compound & symmetry & case & functional & remark & result & experiment \\
\hline
filled skutterudite CeFe4P12 & Im-3 & - & r2SCAN meta-GGA & - & formation energy -0.60 eV/atom & - \\
Cs4Ge(P2Se6)2 & Pca21 & - & PBE0 & it relaxed far from the starting structure & unit-cell edge length a 15.243 Å; lattice parameter b 7.835 Å; lattice parameter c 25.221 Å & a = 14.327, b = 7.62, c = 24.63 Å (293 K, diffraction, on the paper's own axes) \\
K2Au2SnS4 & P-1 & on the r2SCAN+rVV10 structure & HSE06 with spin-orbit coupling & - & computed VBM–CBM gap 2.61 eV & band gap = 2.75 eV (triclinic) \\
rutile ZnF2 & P42/mnm & - & r2SCAN0 & - & bulk modulus K 123 GPa & bulk modulus = 105.2 GPa (adiabatic) \\
tetragonal barium molybdate(VI) & - & - & rev-vdW-DF2 & - & bulk modulus K 62 GPa & bulk modulus = 56 GPa (scheelite, high-pressure synchrotron powder X-ray diffraction) \\
CsYZnSe3 & Cmcm & on the r2SCAN+rVV10 structure & PBE0 & - & computed smallest valence-to-conduction band separation at the same k-point 3.80 eV & band gap = 2.41 eV (orthorhombic, single crystal, (010) face) \\
γ-CuTi-type TiAg & - & - & DFT (PBEsol) & - & formation energy -0.08 eV/atom & formation enthalpy = -0.01658 eV/atom (powder, direct synthesis calorimetry) \\
cadmium silicon diphosphide & I-42d & - & r2SCAN meta-GGA & - & average volume per atom 21.2 Å³/atom & - \\
inverse spinel cobalt gallate & Imma & - & RPBE & - & Co spin moment 2.48 Bohr magnetons & - \\
rock-salt silver monofluoride & - & - & DFT-LDA & - & unit-cell edge length a 4.790 Å & a = 4.92 Å (rocksalt, 298 K) \\
claudetite (diarsenic trioxide) & P21/c & - & PBE0 & - & computed VBM–CBM gap 6.12 eV & band gap = 4.0 eV (monoclinic) \\
indium orthoniobate & P2/c & - & rev-vdW-DF2 & - & formation energy -2.39 eV/atom & - \\